Nb7 Ti1 in I4/mmm, No. 139 | HSEsol | theoretical band gap: 0.00 eV [expt.: Nb0.875Ti0.125 (alloy, Im-3m): band gap = 0 eV (a metal, no gap)]
Al2 Ba1 O6 Zr1 in R32, No. 155 | SevenNet-l3i5 (machine-learned potential) (remark: without LO-TO splitting) | highest zone-center phonon frequency: 720 cm⁻¹
C17H22B10 in P-1, at 1.5 GPa | r²SCAN+D3(BJ) (remark: doubtful) | mean electron effective mass: 3.63 electron masses
double perovskite Pb2FeMoO6 | PBEsol+DMFT | largest lasting moment of a d shell in the paramagnet: 4.712 μB | largest instantaneous moment of a d shell: 4.741 μB
TiTaMo4 in F-43m | DFT-PBEsol | formation energy: 0.01 eV per atom
Ba5 Mn5 O13 in P4/m, No. 83 | v2-sregTM | theoretical band gap: 0.00 eV
La2 O12 Sr2 W2 Zn1 in R-3, No. 148, lattice parameters set to Ba2La2ZnW2O12 values | hybrid DFT (HSE06) | theoretical band gap: 4.73 eV
Ag2 Cl6 K1 P1 in R3, No. 146, biaxially strained by +2% in the (0001) plane | WC | mean electron effective mass: 1.23 electron masses
Au1 Pd1 V1 in Pmmm, No. 47, uniaxial strain ε = +2% along [001] | DFT (r2SCAN) | lattice constant a: 2.811 Å | lattice constant b: 3.781 Å | lattice constant c: 8.513 Å | density: 13.01 g/cm³ | mean distance to the nearest neighbour: 2.721 Å | shortest distance from Pd to its first shell of neighbours: 2.692 Å
Cu5 Pt1 Ta1 Ti1 in Pmm2, No. 25, (001) biaxial strain, ε∥ = -3.6%, ε⊥ = 0 | DFT (r2SCAN) | density of states within about 0.2 eV of the Fermi level: 0.606 states/eV per atom | mean in-plane stress, positive in tension: -16.41 GPa
Au6 In2 Pd1 in C2/m, No. 12 | hybrid DFT (HSE06) | theoretical band gap: 0.00 eV
Co5 Ir1 in P-62m, No. 189 | DFT (LDA) | volume: 10.6 Å³ per atom
F6 Sb1 Tl1 in R-3, No. 148 | TM (remark: doubtful) | hole mass (harmonic mean over directions): 7.871 m_e
Nb3 Pd1 in Pm-3n, No. 223 | HISS | bulk modulus: 211 GPa
Hf2 S10 Sn1 V2 in P-3m1, No. 164 | DFT (r2SCAN) | largest spin moment on one atom: 1.348 μB
In3Ga5As8 in R3m, at 2 GPa | SevenNet-0 (machine-learned potential) | volume: 25.0 Å³ per atom
As1 Cd1 Ge2 Hg1 P3 in P1, No. 1 | DFT-PBEsol | median energy of the optical transitions: 2.728 eV
AuPb in P63/mmc | r²SCAN+SOC | volume: 25.2 Å³ per atom
Al1 N4 Sc2 Y1 in Cm, No. 8 | DFT-PBEsol | volume: 11.4 Å³ per atom
TaS2, sheet, +2.4% uniaxial strain in its plane, at right angles to a shortest lattice vector | DFT (LDA) | work function: 6.23 eV
B1 cadmium monoxide, biaxially strained by -1% in the (110) plane | WC | theoretical band gap: 0.00 eV [expt.: CdO (Fm-3m): optical gap = 2.3 eV (undoped)]
Cu4 Mg1 Mn1 Zn2 in P4/mmm, No. 123, biaxially strained by +1.5% in the (100) plane | DFT (r2SCAN) | net magnetic moment: 0.00 μB per atom
Hg1 Mg2 S4 Zn1 in R3m, No. 160 | PET-OMat-S (machine-learned potential) | shear modulus (Hill average): 20.49 GPa | Young's modulus (Hill average): 54.78 GPa | elastic constant C11: 87.17 GPa | elastic constant C12: 40.06 GPa | elastic constant C13: 37.31 GPa | elastic constant C33: 100.3 GPa
Ag2 Ge1 S2 Se2 Zn1 in Fmm2, No. 42 | hybrid DFT (HSE06) | theoretical band gap: 1.07 eV
LiH3N3C3S3Cl in R3m | DFT-PBEsol | lowest optical phonon at the zone centre (negative if imaginary): -82.12 cm⁻¹ | mean electronic relative permittivity: 3.666 | long-wavelength refractive index (mean over directions): 1.915
Hg2 Pb1 Te3 in P-3m1, No. 164 | DFT-PBEsol | density of states within about 0.2 eV of the Fermi level: 0.358 states/eV per atom
ordered In0.625Ga0.375As in Pmm2, No. 25, Pmm2 ordering, 54% unlike pairs | SevenNet-l3i5 (machine-learned potential) | formation energy: -0.27 eV per atom
Hg2Sn4Se5Te in P3m1 | DFT-PBEsol | formation energy: -0.31 eV per atom
Au4 Ca2 Ga1 Zn3 in P-4m2, No. 115 | MS-B86bl (remark: doubtful) | density of states within about 0.2 eV of the Fermi level: 0.409 states/eV per atom
C10H8N2 in P21/c, at 3 GPa | HSE06+BSE | binding energy of the lowest direct exciton: 0.957 eV | energy of the lowest bright exciton: 2.958 eV | refractive index at 589 nm with excitons: 2.047
Co4 Fe3 Ni5 in Pmm2, No. 25 | DFT-PBEsol | longest distance from Fe to its first shell of neighbours: 2.483 Å
Au4 V1 in C2/m, No. 12, biaxially strained by +3% in the (100) plane | DFT-PBEsol | density of states within about 0.4 eV of the Fermi level: 0.780 states/eV per atom | largest spin moment on one atom: 2.078 μB | energy relative to the unstrained cell: 13.88 meV/atom | mean in-plane stress, positive in tension: 4.159 GPa [expt.: unstrained Au4 V1 (I4/m): ordered moment = 1 μB (for V, pulsed-field magnetization)]